Compound  Space group  Method  Result  measured
NiCd  Fd-3m  r²SCAN  computed energy gap 0.0 eV  -
Ca3SiO  Pnma  r2SCAN+rVV10  computed energy gap 0.3 eV  band gap 0.87 eV (powder, diffuse reflectance)
triclinic GeV3O9  #2  r2SCAN+U  modulus of elasticity in shear 34 GPa; Young modulus 83 GPa  -
hexagonal SnLu4N3  #194  r²SCAN  ρ_calc 11.14 g/cm^3; energy above the lowest-energy combination of other phases 20 meV atom⁻¹; crystal binding energy relative to isolated atoms 6.07 eV atom⁻¹; DOS(EF) 0.14 per eV per atom  -